## MoO3-II (P21/m)
HSE12 results
calculated largest energy gap near the Fermi level: 3.716 eV
calculated gap between the highest occupied and lowest unoccupied levels: 3.716 eV
experiment: MoO3 (orthorhombic alpha-MoO3, Pnma): band gap = 3.2 eV

## Li2SrSiO4 (I-42m), neutral Sr vacancy, 32-atom cell
HSE06 results
calculated largest energy gap near the Fermi level: 6.002 eV
calculated gap between the highest occupied and lowest unoccupied levels: 0.371 eV
net spin magnetisation per cell: 2 μB
largest local spin magnetic moment μ_spin: 0.343 μB

## lithium niobate-type ZnGeO3, Hf at the Zn position, 1 in 8
r²SCAN+D3(BJ)-ATM results
calculated largest energy gap near the Fermi level: 2.151 eV
calculated gap between the highest occupied and lowest unoccupied levels: 2.151 eV

## In2S3 (R-3c, No. 167), Ir at the In position, 1 in 12
r²SCAN+D3(BJ)-ATM results
calculated largest energy gap near the Fermi level: 0.866 eV
calculated gap between the highest occupied and lowest unoccupied levels: 0.866 eV
experiment: undoped In2S3 (β, I41/amd): band gap = 2.1 eV (indirect)

## MoWAs2Br2 (P3m1, No. 156)
GW (G0W0 from PBEsol) results
calculated largest energy gap near the Fermi level: 0.832 eV
calculated gap between the highest occupied and lowest unoccupied levels: 0.832 eV

## SnMn2ZnO6 (R3, No. 146)
r2SCAN results
calculated largest energy gap near the Fermi level: 0.736 eV
calculated gap between the highest occupied and lowest unoccupied levels: 0.372 eV

## AlCaAsO (P6_3mc, No. 186)
HSE06 results
calculated largest energy gap near the Fermi level: 2.876 eV
calculated gap between the highest occupied and lowest unoccupied levels: 2.876 eV

## M-type TaLuO4 (C2/c, No. 15)
HISS results
calculated largest energy gap near the Fermi level: 6.555 eV
calculated gap between the highest occupied and lowest unoccupied levels: 6.555 eV

## RbCsBrI (P4/mmm, No. 123), Te at the I position, 25% Te
HSE06 results
calculated largest energy gap near the Fermi level: 2.712 eV
calculated gap between the highest occupied and lowest unoccupied levels: 1.155 eV
net spin magnetisation per cell: 1 μB
largest local spin magnetic moment μ_spin: 0.468 μB

## MoWS3Se (Imm2, No. 44), Bi at the Mo position (site 1 of 2), 1 in 4
HSE06+D3(BJ) results
remark: doubtful: the moment doesn't fit the electron count, so bands are partly filled on this k-mesh
calculated largest energy gap near the Fermi level: 0.324 eV
calculated gap between the highest occupied and lowest unoccupied levels: 0.000 eV
net spin magnetisation per cell: 0.500 μB
largest local spin magnetic moment μ_spin: 0.309 μB

## wurtzite ZnTe (P63mc)
r2SCAN results
calculated largest energy gap near the Fermi level: 1.826 eV
calculated gap between the highest occupied and lowest unoccupied levels: 1.826 eV
experiment: ZnTe (P63mc): band gap = 2.3 eV (nanostructure, micro-photoluminescence of single nanowires at room temperature)

## MoN2 (P-6m2, No. 187), Se at the N position, 1 in 36
HSE06 results
calculated largest energy gap near the Fermi level: 1.120 eV
calculated gap between the highest occupied and lowest unoccupied levels: 0.000 eV